Calculated properties

According to rev-vdW-DF2, MnGeCl6 (R3, no. 146) has an average volume per atom of 24 A^3/atom. According to PET-OMat-S (machine-learned potential), WSiC2 (P3m1, no. 156) has an average volume per atom of 12 A^3/atom. According to MACE-MPA-0+D3(BJ) (machine-learned potential), ordered BiSbSe1.5Te1.5 (Cm, no. 8) has an average volume per atom of 30 A^3/atom. At the DFT (PBEsol) level, InGa2Al2P5 (R3m) shows an average volume per atom of 21 A^3/atom. According to DFT (PBEsol), In2AlGa3N6 (P31m, no. 157) has an average volume per atom of 12 A^3/atom. According to BLYP, Ni2PdPtSiGe3 (Pm, no. 6) has an average volume per atom of 16 A^3/atom. At the DFT (PBEsol) level, BiSbSTe2 (Cm, no. 8) shows an average volume per atom of 30 A^3/atom. At the r2SCAN+rVV10 level, ordered Cs0.5K0.5NbO3 (P4/mmm, no. 123) shows an average volume per atom of 13 A^3/atom. At the MACE-MPA-0+D3(BJ) (machine-learned potential) level, Sb2Se3 (Pnma) shows an average volume per atom of 27 A^3/atom. When it is measured, the volume is 26.92 Å³/atom (diffraction). At the DFT (PBE) level, ordered Sn0.5Si0.5C (P-4m2, no. 115) shows an average volume per atom of 13 A^3/atom. According to WC, SnGeTe2 (P4/mmm) has an average volume per atom of 29 A^3/atom. At the r2SCAN meta-GGA level, BiSi2NbO8 (I-4m2) shows an average volume per atom of 12 A^3/atom. According to DFT (PBEsol), C49 HfSi2 (Cmcm) has an average volume per atom of 16 A^3/atom. In the lab, it shows a volume of 16.23 Å³/atom (diffraction). According to SevenNet-0 (machine-learned potential), rhombohedral BiAlO3 (R3c) has an average volume per atom of 11 A^3/atom. According to DFT (PBEsol), Hf2CSi (Imm2, no. 44) has an average volume per atom of 14 A^3/atom. At the MACE-MPA-0 (machine-learned potential) level, Al2PAs (Pmc21) shows an average volume per atom of 22 A^3/atom. According to PW91, HgPt2Te3 (P-3m1, no. 164) has an average volume per atom of 26 A^3/atom. According to DFT (PBEsol), Zn5HgS4Se2 (Cm) has an average volume per atom of 21 A^3/atom. According to DFT (PBE), ordered Ba0.25Sr1.75ZnS3 (Pm, no. 6) has an average volume per atom of 24 A^3/atom. According to revPBE+D3(BJ), SnCuO2 (P4mm, no. 99) has an average volume per atom of 15 A^3/atom. At the PW91 level, In2AlYN4 (Cmmm, no. 65) shows an average volume per atom of 13 A^3/atom. At the DFT (PBEsol) level, In3AlN4 (Pmmm) shows an average volume per atom of 12 A^3/atom. According to PW91, Sr3Zn6Sb2As4 (C2/m) has an average volume per atom of 25 A^3/atom. At the DFT (PBE) level, Al2Ni (Immm, no. 71) shows an average volume per atom of 14 A^3/atom.